First-principles data

We ran DFT-PBE on a (1 1 0)-oriented tetragonal Al4In surface (I4/mmm) (4.2 Å film) and found that its mean nearest-neighbour distance is 2.866 Å, its slab thickness d between the centres of the outermost atoms is 2.789 Å and its shortest interatomic distance d_min is 2.771 Å.
We ran HSE06@PBE on the (0001) face of low quartz (SiO2) (11.0 Å film) and found that its calculated band gap is 5.55 eV. Experiment gives bulk SiO2 (P3121) a band gap of 8.6 eV (XPS valence edge plus core-level electron energy loss onset).